{"formula": "WCrN2", "sg": "I4mm, tetragonal", "case": "(110) face, film thickness 3.9 Å", "xc": "PBE", "remark": "doubtful", "WF [eV]": 3.81}
{"formula": "zinc-blende gallium arsenide", "sg": "F-43m, cubic", "xc": "RPBE", "remark": "doubtful: the gap is so narrow that the bands may be crossed or inverted", "computed E_gap [eV]": 0.04, "expt.": "band gap = 1.42 eV (298 K, direct)"}
{"formula": "Si2CGe", "sg": "R3m, rhombohedral", "case": "(11-20) face, film thickness 6.7 Å", "xc": "SevenNet-l3i5 (machine-learned potential)", "specific surface energy [J/m^2]": 0.76}
{"formula": "Mo3Se2S4", "case": "neutral S-on-Se antisite defect in a sheet, calculated in a cell of 36 atoms", "xc": "HSE06", "remark": "doubtful", "ionisation energy [eV]": 6.14}
{"formula": "Cd2Zn2Se3Te", "sg": "Cm, monoclinic", "case": "(010) face, film thickness 4.2 Å", "xc": "PBEsol", "computed E_gap [eV]": 2.39}
{"formula": "Se (selenium)", "sg": "P3_121, trigonal", "case": "neutral interstitial O atom, (0001)-oriented, in-plane biaxial strain of -0.8%, supercell size 27 atoms", "xc": "SCAN", "computed width of the largest electronic gap close to EF [eV]": 0.396, "computed highest occupied to lowest unoccupied eigenvalue gap [eV]": 0.396, "expt.": "undoped Se (hexagonal (grey, metallic), P3121): band gap = 1.79 eV (300 K)"}
{"formula": "B2 ScAg", "sg": "Pm-3m", "case": "neutral Ag vacancy, 32-atom cell, Sc-rich", "xc": "revPBE", "remark": "doubtful: it includes the strain energy of another functional's geometry", "defect formation enthalpy ΔHf [eV]": 0.89}
{"formula": "HgS (mercury sulfide)", "case": "(110) film, slab thickness of about 12 Å", "xc": "PBEsol", "E_vac − E_CBM [eV]": 5.12}
{"formula": "Sb4Se3Te3", "sg": "C2/m", "case": "sheet, 2 layers", "xc": "PBE+D3(BJ)", "ionisation energy [eV]": 4.87}
{"formula": "wolframite-type indium niobate", "xc": "r²SCAN", "V/N [Å^3/atom]": 12.1, "expt.": "volume = 11.96 Å³/atom (diffraction)"}
{"formula": "cubic barium fluoride", "sg": "Fm-3m, cubic", "case": "(111) face, film thickness 18.0 Å", "xc": "r²SCAN", "E_vac − E_CBM [eV]": 0.75}
{"formula": "InGaO3", "sg": "R3c, rhombohedral", "xc": "PBEsol", "effective mass of electrons [mₑ]": 0.16}
{"formula": "GeSi5N8", "sg": "I-4, tetragonal", "case": "N-site S (next to 1 Ge and 2 Si), 6.25% S doping", "xc": "PBEsol", "unit-cell parameter a [Å]": 6.563, "lattice parameter c [Å]": 6.727, "average distance from the dopant site to its 3 nearest neighbors [Å]": 2.199, "atomic volume change ΔΩ/Ω0 [%]": 4.670}
{"formula": "Cu4Al", "sg": "R-3m", "case": "(10-11) surface, 4.5 Å film", "xc": "r²SCAN", "remark": "doubtful: it includes the strain energy of another functional's geometry", "specific surface energy [J/m^2]": 1.43}
{"formula": "HfTaTe4", "sg": "P2/m, monoclinic", "case": "Te-site Sb (next to 2 Hf and 1 Ta), 1-in-16 replacement", "xc": "r²SCAN+D3(BJ)", "unit-cell parameter a [Å]": 6.631, "cell parameter along the b axis [Å]": 3.816, "lattice parameter c [Å]": 6.760, "average distance from the dopant site to its 3 nearest neighbors [Å]": 2.829, "atomic volume change ΔΩ/Ω0 [%]": -0.436}
{"formula": "HfSSe", "case": "sheet, biaxial strain ε∥ = +2.4%", "xc": "HSE03", "remark": "doubtful", "ionisation energy [eV]": 6.44}